We ran r²SCAN on Mg3Pt3Au2Be [P-62m] and found that its atomic volume is 15.3 Å3/atom.
Experimentally, TlGaTe2 (I4/mcm) has a volume of 30.48 Å³/atom (diffraction). When TlGaTe2 [C2/c, monoclinic] is calculated with HSE, the atomic volume is 35.9 Å3/atom.
We ran r²SCAN on Sr4ZrIr2O9 [P321, trigonal] and found that its atomic volume is 14.0 Å3/atom.
We ran r²SCAN on Nb2MnFeSi2 [Pmc21] and found that its atomic volume is 14.1 Å3/atom.
When Ru3Be [R-3m, rhombohedral] is calculated with r²SCAN, the atomic volume is 12.5 Å3/atom.
When HgCrO4 [Pnma, orthorhombic] is calculated with r²SCAN, the atomic volume is 15.1 Å3/atom.
When Sr3PbMn4O10 [Pmn2_1, orthorhombic] is calculated with r2SCAN+U, the atomic volume is 12.7 Å3/atom.
We ran r²SCAN on Y2ThRu [Pnma] and found that its atomic volume is 28.0 Å3/atom.